Task: estimate the LDA (VWN) result for Rh2Cu [I4/mcm].
Answer: net magnetization 0.16 μB per atom

Task: estimate the PBE result for Ca<sub>3</sub>NiReSe<sub>7</sub> [I4mm].
Answer: density of states N(E) averaged over approximately E<sub>F</sub> ± 0.4 eV 0.566 states/eV per atom

Task: estimate the MACE-MPA-0 (machine-learned potential) result for Ga<sub>2</sub>NAs [P3m1].
Answer: enthalpy of formation -0.13 eV/atom

Q: What does LDA give for InAlGaP3 [Cm]?
A: The electron effective mass is 0.22 m₀.

Task: estimate the PBE+D3(BJ) result for WMoTe4 [P21/m] (+4.5% uniaxial strain along [100], other dimensions held).
Answer: density of states N(E) averaged over approximately E<sub>F</sub> ± 0.4 eV 0.383 states/eV per atom, strain energy E<sub>s</sub> 22.71 meV per atom and uniaxial stress (tension positive) 6.297 GPa

Q: What does PBEsol give for Al₄GaInN₆ [Cm, monoclinic] ((100) in-plane biaxial strain of +1.6%)?
A: The electron effective mass is 0.24 m₀.

Task: estimate the PBEsol result for MgZnHf<sub>2</sub>O<sub>6</sub> [R3].
Answer: electron effective mass 0.42 m₀

Q: What does PBE give for Ru [Im-3m]?
A: The density is 11.81 g/cm3, the mean distance to the closest neighbouring atom is 2.643 Å, the a-axis lattice constant is 3.051 Å and the average distance from the Ru site to its 8 nearest neighbors is 2.643 Å.
In the lab, Ru (hexagonal, P63/mmc) shows a density of 12.41 g/cm³ (293 K).

Task: estimate the GW (G0W0@PBE) result for cubic perovskite BaTiO<sub>3</sub> (biaxially strained by +3% in the (110) plane, cell otherwise fixed).
Answer: calculated lowest direct band-gap energy E<sub>dir</sub> 2.834 eV
Measurements on unstrained BaTiO3 (Pm-3m) find a band gap of 3.41 eV (thermal gap from high-temperature equilibrium conductivity (above 600 C), conductivity minimum vs PO2).

Q: What does CHGNet 0.3.0 (machine-learned potential) give for ReMoO<sub>6</sub> [P4/mmm] ((001) in-plane biaxial strain of +2%)?
A: The V/N is 14.5 Å3/atom.

Task: estimate the PBE+D3(BJ) result for ReSSe [P-6m2].
Answer: bulk modulus 36 GPa

Task: estimate the PBE0 result for MgZnSe2 [R3m].
Answer: calculated E<sub>gap</sub> 3.43 eV

Task: estimate the PBEsol result for B<sub>2</sub>NP [P-6m2] (remark: doubtful: it includes the strain energy of another functional's geometry).
Answer: enthalpy of formation 0.17 eV/atom

Task: estimate the optB88-vdW result for Na4Rh2HgSi [R3m].
Answer: density of states N(E) averaged over approximately E<sub>F</sub> ± 0.2 eV 0.428 states/eV per atom

Task: estimate the optB88-vdW result for rhombohedral Sb<sub>2</sub>Se<sub>3</sub>.
Answer: V/N 28.4 Å3/atom
When Sb2Se3 (Pnma) is measured, the volume is 27.09 Å³/atom (diffraction).

Task: estimate the PBEsol result for Cu2NiSn [Amm2] (+1% biaxial strain in the (001) plane).
Answer: a-axis lattice constant 4.295 Å, cell length b 5.484 Å, cell length c 9.113 Å, density 9.423 g/cm3, mean distance to the closest neighbouring atom 2.562 Å and distance from tin to the closest atom in its first coordination shell 2.647 Å